| Crystal | Space group | Theory | Result | experiment |
|---|---|---|---|---|
| ordered Ta0.5Nb0.5Ir5 | C2/m, monoclinic | HISS | volume 14.3 Å³/atom | - |
| Heusler Co2MnGa | Fm-3m, cubic | r2SCAN meta-GGA | formation energy -0.26 eV/atom | formation enthalpy -120 kJ/mol (powder, 298 K, high-temperature direct synthesis calorimetry) |